First-principles data

formula	symmetry	measured	functional	G-modulus [GPa]	elastic modulus [GPa]
Dy3Ge3Ni2	Cmcm, orthorhombic	-	r2SCAN	66.9	165
Co2HfSi2	I4/mmm, tetragonal	-	r2SCAN	123	309
Mo3Na2O16Te3	C2, monoclinic	-	r2SCAN	21	52
BLi3O8P2	P-1, triclinic	-	r2SCAN	37	94
Co2Ge2La	I4/mmm, tetragonal	-	r2SCAN	65	161
Ag3GeTe4	I-42m, tetragonal	-	r2SCAN+rVV10	9	26
scandium fluoride (ScF3)	Pm-3m, cubic	-	r2SCAN+rVV10	44	115
ScInTe3	R3m	-	r2SCAN	14	35
pyrite-type magnesium fluoride	-	MgF2 (P42/mnm): shear modulus 54.5 GPa (polycrystal), Young's modulus 140 GPa (single crystal)	r2SCAN	63	160
Al3Mn4V2	P-3m1, trigonal	-	r2SCAN	65	162
Cl3RbSr	R-3, rhombohedral	-	r2SCAN+rVV10	5	14
Cl2Cu3H6NiO6	R-3m, rhombohedral	-	r2SCAN+U+rVV10	26	71
C3NbTi5	C2/m, monoclinic	-	r2SCAN	66	173
zinc-blende gallium arsenide	-	shear modulus 46.6 GPa, Young's modulus 118 GPa	r2SCAN	48	117
Co5MoTi6	Immm, orthorhombic	-	r2SCAN	86	219
CaGe3	I4/mmm, tetragonal	-	r2SCAN	35	86
CaGe2Ni2	I4/mmm, tetragonal	-	PBEsol	43	113
GdLaO2	R-3m, rhombohedral	-	r2SCAN+rVV10	83	206
D022-Ga3Ti	I4/mmm, tetragonal	-	r2SCAN	84	202
LaLiNi	Cmcm, orthorhombic	-	r2SCAN	13	33
KO3U	Pm-3m, cubic	-	r2SCAN	72	185
CLi2MnO7P	P-1, triclinic	-	r2SCAN+U	24	63
Fe3Pt5	Ibam, orthorhombic	-	r2SCAN	75	203
beta-nickel oxalate	-	-	r2SCAN+U	48	116
As2Se2Te	C2/m, monoclinic	-	r2SCAN+rVV10	18	45
Gd2Fe2I	P63/mmc	-	PBEsol	36	92
AlSb	F-43m	shear modulus 31.9 GPa, Young's modulus 83 GPa (polycrystal, 298 K)	r2SCAN	33	82
orthorhombic CoLa2O4	Cmce, orthorhombic	-	r2SCAN+U	62	162
Ta2MoTc	Fm-3m	-	r2SCAN	113	297
Lu2Mn2O7	Fd-3m, cubic	-	r2SCAN	126	318
Fe7Pt	Im-3m, cubic	-	r2SCAN	83	218
FeCo3Al2	P4/mmm	-	r2SCAN	125	307